Computed values

Ni2PtSi6 (P-3m1, trigonal), (11-20) surface plane, 5.9-Å-thick slab by PBE -> nearest-neighbor distance averaged over all atoms 2.336 Å, film thickness measured between the outermost atomic centers 4.070 Å, closest atom–atom distance 2.295 Å
IrPtSi2, film, in (100) orientation,, ca. 7 Å thick, in the ordered crystal's own setting by LDA -> a-axis length 5.409 Å, unit-cell edge length b 6.003 Å, nearest-neighbor distance averaged over all atoms 2.339 Å, thickness between the outermost atoms 5.239 Å
CdZnO2 (Pmn21), (010) surface, 18.3 Å film by PBEsol -> vacuum work function 5.56 eV
CN2Nb2W (P3m1, trigonal), (11-20) surface plane, 8.8-Å-thick slab by MACE-MPA-0 (machine-learned potential) -> specific surface energy 2.27 J/m2
HgO3Ta (Pm-3m, cubic), neutral V_{Ta}, pure-element reservoirs, 40-atom supercell by MACE-MPA-0 (machine-learned potential) -> formation energy E_f 8.26 eV
Co4MnNi3 (P-4m2, tetragonal), Fe_{Co} (site 3 of 3), 25% Fe doping by SCAN -> DOS within ~0.4 eV of EF 0.779 states/eV per atom, spin polarization near the Fermi level -55.90 %, total spin magnetic moment of the cell 13.21 μ_B, maximum atom-resolved spin moment 3.442 μ_B
baddeleyite-type TiO2 (P21/c), (001) surface, 4.9 Å film by PBEsol (remark: doubtful: the cells may differ in a second way, such as a distortion that only some of them made, so their differences needn't come from the stated change) -> VBM depth below vacuum 7.49 eV [experiment: TiO2 (P42/mnm): ionisation energy = 7.57 eV (single crystal, (001) face, UPS work function plus XPS valence-band edge)]
GeHfO8Sn2 (Cmm2, orthorhombic), neutral V_{Sn} (site 2 of 2), pure-element reservoirs, 24-atom supercell by MACE-MPA-0 (machine-learned potential) (remark: doubtful) -> formation energy E_f 10.98 eV
Mo2SeSTe2, sheet by PBEsol -> a-axis length 3.346 Å, nearest-neighbor distance averaged over all atoms 2.521 Å, thickness between the outermost atoms 3.526 Å, average nearest-neighbor distance around Se (CN = 3) 2.535 Å, average nearest-neighbor distance around S (CN = 3) 2.405 Å
Ta5W3 (Im-3m, cubic) by PET-OMat-S (machine-learned potential) -> formation energy from the elements -0.06 eV/atom
Al3NbPt2 (Pmc21, orthorhombic), (110) surface plane, 3.7-Å-thick slab by r2SCAN -> calculated bandgap 0.00 eV
beta-silicon nitride, (0001) surface plane, 4.4-Å-thick slab by PBE0@PBE -> EA 3.79 eV [experiment: Si3N4 (amorphous): electron affinity = 2.1 eV]
Si4TaV (F222, orthorhombic) by PBE -> calculated bandgap 0.00 eV
ordered Na0.25Li0.75F (Pm-3m, cubic) by PBEsol -> average ε∞ 2.023, n∞ (orientational average) 1.422, Δn (ne − no) 0.000
M'-type yttrium tantalate, (010) surface plane, 10.8-Å-thick slab by PBEsol -> specific surface energy 0.74 J/m2
AgCu2AuSn2 (I4mm), (100) surface, 8.2 Å film by PBE+D3(BJ) (remark: doubtful: it includes the strain energy of another functional's geometry) -> specific surface energy 1.21 J/m2
K2TaNbO6 (P4/mmm), neutral O vacancy (next to 2 Ta), 30-atom cell, from the pure elements by SevenNet-l3i5 (machine-learned potential) -> formation energy E_f 5.19 eV
fluorite-type cobalt disilicide (Fm-3m, cubic), neutral V_{Si}, 24-atom supercell by PBEsol -> mean radial displacement of the defect's first coordination shell (positive outward) -0.015 Å, maximum displacement of a host atom from its unrelaxed position 0.015 Å
ordered Ga0.75Al0.25As0.5Sb0.5 (R3m, rhombohedral) by PBE -> a-axis length 4.244 Å, c-axis length 41.46 Å
Mg2NiSn2Zn (R3m, rhombohedral), (11-20) surface plane, 6.5-Å-thick slab by PET-OMat-S (machine-learned potential) -> specific surface energy 0.80 J/m2
ScGa2Al3N6 (Cm) by r2SCAN -> average ε∞ 5.076, n∞ (orientational average) 2.253
ditungsten boride (I4/mcm, tetragonal), (101) surface plane, 5.4-Å-thick slab by PBEsol -> DOS within ~0.2 eV of EF 0.735 states/eV per atom
NiIr3Ge2Si2 (Fmm2) by PBE -> volume per atom 14.1 Å³/atom
wurtzite-derived zinc silicon nitride, (010) surface plane, 6.3-Å-thick slab by PBE+D3(BJ) -> VBM depth below vacuum 6.01 eV
CIn2N (R-3m, rhombohedral) by PBE -> DOS within ~0.4 eV of EF 0.417 states/eV per atom
ordered Hf0.5Ti0.5Si (Pmn21, orthorhombic) by PBEsol -> a-axis length 3.686 Å, unit-cell edge length b 6.642 Å, c-axis length 5.098 Å, D_calc 7.518 g/cm³, nearest-neighbor distance averaged over all atoms 2.513 Å, closest atom–atom distance 2.420 Å
B2 NiAl (Pm-3m), (110) surface, 12.2 Å film by PBE -> DOS within ~0.2 eV of EF 0.448 states/eV per atom
rock-salt yttrium nitride (Fm-3m, cubic), (110) surface plane, 5.2-Å-thick slab by SevenNet-0 (machine-learned potential) -> specific surface energy 2.27 J/m2
iridium ditelluride (P-3m1, trigonal) by PBE -> formation energy from the elements -0.26 eV/atom
Hf2Ge (I4/mcm), neutral Hf vacancy, 24-atom cell by PBE -> DOS within ~0.4 eV of EF 0.646 states/eV per atom
Pb4Se3Te (C2/m), (100) surface, 7.1 Å film by revPBE -> EA 4.58 eV
MoNbSe8W2 (Pmm2, orthorhombic), neutral V_{W} (site 2 of 2), pure-element reservoirs, 24-atom supercell by PBE+D3(BJ) -> formation energy E_f 4.76 eV